| Compound | Symmetry | Case | Functional | Result | observed |
|---|---|---|---|---|---|
| TaSiC₂ | P3m1 | - | PET-OMat-S (machine-learned potential) | shear modulus (VRH average) 81.36 GPa; Young's modulus E in the Hill approximation 213.5 GPa; c11 334.5 GPa; c12 106.4 GPa; c13 107.0 GPa; c33 396.8 GPa | - |
| ordered Ta₀.₅Nb₀.₅S₄ | P422 | - | PET-OMat-S (machine-learned potential) | shear modulus (VRH average) 51.69 GPa; Young's modulus E in the Hill approximation 121.8 GPa; c11 152.0 GPa; c12 25.66 GPa; c13 17.65 GPa; c33 142.7 GPa | - |
| ordered Ga₀.₅Al₀.₅P | R3m | - | GFN1-xTB (tight binding) | shear modulus (VRH average) 38.16 GPa; Young's modulus E in the Hill approximation 96.64 GPa; c11 127.4 GPa; c12 44.36 GPa; c13 35.63 GPa; c33 133.8 GPa | - |
| Hg3SeTe2 | P3m1 | - | MACE-MPA-0 (machine-learned potential) | shear modulus (VRH average) 14.10 GPa; Young's modulus E in the Hill approximation 37.61 GPa; c11 61.37 GPa; c12 28.42 GPa; c13 23.33 GPa; c33 66.00 GPa | - |
| W₂NbGeSi₅ | Cm | - | MACE-MPA-0 (machine-learned potential) | shear modulus (VRH average) 157.4 GPa; Young's modulus E in the Hill approximation 387.1 GPa; VRH Poisson's ratio 0.229; longitudinal sound velocity vl (polycrystalline) 7.129 km s⁻¹; polycrystalline shear wave velocity 4.225 km s⁻¹; Debye temperature from elastic constants 576.8 K | - |
| LaN | P6₃mc | on the lattice of AcN | DFT-r2SCAN | shear modulus (VRH average) 24.37 GPa; Young's modulus E in the Hill approximation 63.55 GPa; c11 84.57 GPa; c12 44.99 GPa; c13 42.23 GPa | - |
| fcc Ir | Fm-3m | - | CHGNet 0.3.0 (machine-learned potential) | shear modulus (VRH average) 76.32 GPa; Young's modulus E in the Hill approximation 213.5 GPa; c11 432.4 GPa; c12 309.7 GPa; c44 88.32 GPa; VRH Poisson's ratio 0.399 | shear modulus 210 GPa (fcc), Young's modulus 524 GPa (bulk value), C11 599.47 GPa (single crystal, 298 K), C12 242 GPa (single crystal, 300 K), C44 270 GPa (0 K), Poisson's ratio 0.26 (fcc, 298 K, annealed) |
| vacancy-ordered double perovskite Cs₂SnCl₆ | - | - | r2SCAN+SOC | shear modulus (VRH average) 6.50 GPa; Young's modulus E in the Hill approximation 16.45 GPa; c11 18.18 GPa; c12 8.47 GPa; c44 7.89 GPa | - |